{"formula": "LiH2PO4", "sg": "Pna21, No. 33", "xc": "r2SCAN meta-GGA", "frequency of the highest phonon mode [cm^-1]": 3289, "highest LO phonon frequency at Γ [cm^-1]": 3289, "average phonon frequency [cm^-1]": 789, "Debye temperature θD from the average phonon frequency [K]": 1513, "width of the largest phonon bandgap [cm^-1]": 1336, "vibrational zero-point energy [meV per atom]": 146.7}
{"formula": "CaZr2TeO8", "sg": "Cmmm", "xc": "r2SCAN meta-GGA", "frequency of the highest phonon mode [cm^-1]": 812, "highest LO phonon frequency at Γ [cm^-1]": 812, "average phonon frequency [cm^-1]": 372, "Debye temperature θD from the average phonon frequency [K]": 714, "width of the largest phonon bandgap [cm^-1]": 0, "vibrational zero-point energy [meV per atom]": 69.2}
{"formula": "Li4Al3Ge3O12I", "sg": "P-43n, No. 218", "xc": "r2SCAN meta-GGA", "frequency of the highest phonon mode [cm^-1]": 920, "average phonon frequency [cm^-1]": 425, "Debye temperature θD from the average phonon frequency [K]": 815, "width of the largest phonon bandgap [cm^-1]": 74, "vibrational zero-point energy [meV per atom]": 79.0, "gravimetric heat capacity at constant volume (298 K) [J g⁻¹ K⁻¹]": 0.622}
{"formula": "BaYGe4N7", "sg": "P63mc", "xc": "r2SCAN meta-GGA", "frequency of the highest phonon mode [cm^-1]": 861, "highest LO phonon frequency at Γ [cm^-1]": 861, "average phonon frequency [cm^-1]": 396, "Debye temperature θD from the average phonon frequency [K]": 760, "width of the largest phonon bandgap [cm^-1]": 59, "vibrational zero-point energy [meV per atom]": 73.7}
{"formula": "Ba3(BO3)As", "sg": "P63/mmc, No. 194", "xc": "r2SCAN meta-GGA", "frequency of the highest phonon mode [cm^-1]": 1244, "highest LO phonon frequency at Γ [cm^-1]": 1240, "average phonon frequency [cm^-1]": 316, "Debye temperature θD from the average phonon frequency [K]": 606, "width of the largest phonon bandgap [cm^-1]": 303, "vibrational zero-point energy [meV per atom]": 58.7}
{"formula": "RhPO4", "sg": "Imma", "xc": "r2SCAN meta-GGA", "frequency of the highest phonon mode [cm^-1]": 1270, "highest LO phonon frequency at Γ [cm^-1]": 1259, "average phonon frequency [cm^-1]": 509, "Debye temperature θD from the average phonon frequency [K]": 977, "width of the largest phonon bandgap [cm^-1]": 78, "vibrational zero-point energy [meV per atom]": 94.7}
{"formula": "CrMoS4", "sg": "P-6m2, No. 187", "xc": "r²SCAN+rVV10", "remark": "may be too low, without LO-TO splitting", "frequency of the highest phonon mode [cm^-1]": 474}
{"formula": "AgPb2Br5", "sg": "C2/c", "xc": "r²SCAN+rVV10", "frequency of the highest phonon mode [cm^-1]": 155, "highest LO phonon frequency at Γ [cm^-1]": 155, "average phonon frequency [cm^-1]": 79, "Debye temperature θD from the average phonon frequency [K]": 151, "width of the largest phonon bandgap [cm^-1]": 0, "vibrational zero-point energy [meV per atom]": 14.7}
{"formula": "CoGe2", "sg": "Cmce", "xc": "r2SCAN meta-GGA", "frequency of the highest phonon mode [cm^-1]": 294, "average phonon frequency [cm^-1]": 182, "Debye temperature θD from the average phonon frequency [K]": 349, "width of the largest phonon bandgap [cm^-1]": 18, "vibrational zero-point energy [meV per atom]": 33.8, "gravimetric heat capacity at constant volume (298 K) [J g⁻¹ K⁻¹]": 0.342}
{"formula": "tetragonal Rb2TeBr6", "sg": "I4/m", "xc": "r²SCAN+rVV10", "frequency of the highest phonon mode [cm^-1]": 225, "highest LO phonon frequency at Γ [cm^-1]": 224, "average phonon frequency [cm^-1]": 85, "Debye temperature θD from the average phonon frequency [K]": 164, "width of the largest phonon bandgap [cm^-1]": 58, "vibrational zero-point energy [meV per atom]": 15.9}
{"formula": "LiCoF4", "sg": "P21/c, No. 14", "xc": "r²SCAN+U", "frequency of the highest phonon mode [cm^-1]": 667, "highest LO phonon frequency at Γ [cm^-1]": 667, "average phonon frequency [cm^-1]": 302, "Debye temperature θD from the average phonon frequency [K]": 578, "width of the largest phonon bandgap [cm^-1]": 0, "vibrational zero-point energy [meV per atom]": 56.1}
{"formula": "Ba3Mn2WO9", "sg": "P-3m1, No. 164", "xc": "r²SCAN+U", "remark": "has imaginary modes; may be too low, without LO-TO splitting", "frequency of the highest phonon mode [cm^-1]": 802}
{"formula": "BaCuSb", "sg": "P63/mmc, No. 194", "xc": "r²SCAN+rVV10", "remark": "may be too low, without LO-TO splitting", "frequency of the highest phonon mode [cm^-1]": 175}
{"formula": "CoS2O6F2", "sg": "P-3, No. 147", "xc": "r²SCAN+U+rVV10", "frequency of the highest phonon mode [cm^-1]": 1345, "highest LO phonon frequency at Γ [cm^-1]": 1345, "average phonon frequency [cm^-1]": 499, "Debye temperature θD from the average phonon frequency [K]": 957, "width of the largest phonon bandgap [cm^-1]": 219, "vibrational zero-point energy [meV per atom]": 92.8}
{"formula": "BaMoO4", "sg": "I41/amd, No. 141", "xc": "r2SCAN meta-GGA", "frequency of the highest phonon mode [cm^-1]": 928, "highest LO phonon frequency at Γ [cm^-1]": 926, "average phonon frequency [cm^-1]": 338, "Debye temperature θD from the average phonon frequency [K]": 648, "width of the largest phonon bandgap [cm^-1]": 417, "vibrational zero-point energy [meV per atom]": 62.9, "experimental value": "BaMoO4 (I41/a): Debye temperature = 295 K (calorimetric, relaxation calorimetry at very low temperatures)"}
{"formula": "Lu2V2O7", "sg": "P1", "xc": "r²SCAN+U", "frequency of the highest phonon mode [cm^-1]": 863, "highest LO phonon frequency at Γ [cm^-1]": 858, "average phonon frequency [cm^-1]": 354, "Debye temperature θD from the average phonon frequency [K]": 680, "width of the largest phonon bandgap [cm^-1]": 0, "vibrational zero-point energy [meV per atom]": 65.9}